GaZnCd2Si2As5S in No. 1 by HSEsol (remark: without LO-TO splitting) → top zone-centre optical mode 453 cm^-1
WSi2 in No. 22, spin polarisation off by r²SCAN → volume per atom 13.4 A^3/atom; vs experimental value: WSi2 (I4/mmm): volume 13.48 Å³/atom (diffraction)